First-principles data

Compound, Space group, System, lab value, Method, Remark, Result
PbMnO3, Pm-3m, -, -, r2SCAN+U, -, formation energy -1.55 eV/atom
three-coordinate fluorine with a neighboring aluminum atom in polar-phase HfO2 at a relative chemical potential Δμ(O) of −2.8 eV, -, -, -, HSE06, Fermi level 2 eV below the conduction edge, formation energy 0.419 eV
K2NiF4-type caesium tetrachlorocadmate, -, -, "Cs2CdCl4 (Ruddlesden-Popper n=1, I4/mmm): optical gap = 4.91 eV (nanostructure, 11 nm, diffuse reflectance UV-vis)", HSE06, -, computed band gap 4.55 eV
cation-first AlIn3As4/AlGaSb2 interface with AlGaSb2 under −0.5% strain, -, -, -, HSE06 with PBE spin-orbit shift and PBE potential alignment, positive if it keeps its carrier in the second material, valence band offset 0.468 eV; conduction band offset -0.657 eV
Bi3 La2 Th1, "Immm, no. 71", -, -, r2SCAN+rVV10, -, magnetic moment 0.00 μB/atom
Ba2 Pd1 Te1, "R-3m, no. 166", -, -, r2SCAN+rVV10, -, formation energy -1.21 eV/atom
zinc-blende gallium monophosphide, "F-43m, no. 216", -, -, HSE06, -, magnetic moment 0.00 μB/atom
Se1 Te1 Ti1, "C2/m, no. 12", -, -, r2SCAN+D4, -, volume 25.2 Å³/atom
NaSb(BO3)2, R-3, -, -, r2SCAN, -, density 4.08 g/cm³; energy above competing phases -26 meV/atom; cohesive energy 5.51 eV/atom
glaserite-type K3YV2O8, -, -, -, r2SCAN, -, density 3.17 g/cm³; energy above competing phases 6 meV/atom; cohesive energy 5.57 eV/atom
Bi1 Eu2 O2, "I4/mmm, no. 139", -, -, r2SCAN, -, volume 22.7 Å³/atom
Be2 Cu1 Ga1 Te4, "I-4, no. 82", -, -, HSE06+D3, -, volume 23.6 Å³/atom
"GaN: GaN with 1 In, 2 N and 1 Si added, and 2 Ga removed, in charge state +1, structure fcb31e", -, -, -, PBEsol, -, energy from the start -0.43 eV
"Si: silicon with 1 C and 2 H added, structure 434165", -, -, -, PBEsol, -, energy from the start -0.63 eV
Au1 Ba2 Pt1, "Fm-3m, no. 225", NM calculation, -, PBE, -, volume 30.2 Å³/atom
B2 Ru3 Th1, "P6/mmm, no. 191", -, -, r2SCAN, -, density 11.41 g/cm³; energy above competing phases 18 meV/atom; cohesive energy 6.75 eV/atom; states at Fermi level 0.64 per eV per atom
Al6 Ca1, "P4_2/mnm, no. 136", H_i defect, -, PBEsol, -, binding energy of one added H atom -0.13 eV; volume that one added H atom takes up 1.7 Å³; change of the cell's net moment with one H atom added 0.00 μB
Br1 C1 Pa1, "P4/nmm, no. 129", -, -, r2SCAN+D4, -, volume 21.1 Å³/atom
rhodium orthovanadate, "Cmcm, no. 63", Ge_V defect, -, "the study of a defect (r2SCAN, against HSE06's band edges)", -, "defect's formation energy in mid-gap, under the growth that favours it 1.34 eV; peak of the defect's emission 1.88 eV; defect's classical barrier to capture 9.86 eV"
Cu1 K1 Te1, "P4/nmm, no. 129", -, -, r2SCAN+rVV10, -, density 4.82 g/cm³; cohesive energy 3.14 eV/atom
O16 Pb1 Si4 Th3, "P-4m2, no. 115", -, -, r2SCAN+rVV10, -, computed band gap 0.88 eV
"Cu with 0.16% Zr, 80 nm grains and Σ5(310) boundaries", -, -, -, PBE segregation energy in McLean's isotherm, -, solute left in the grains 0.017 at%
perovskite-type YRh3B, -, -, -, r2SCAN+rVV10, the magnetic order is undecided, largest atomic moment 0.18 μB; magnetisation 0.08 T; size of the spin polarisation at Fermi level 4 %; lead of parallel spins over the best other order 2 meV per magnetic atom
Zn4SiTe6, C222, -, -, HSE06, -, computed least direct gap 1.89 eV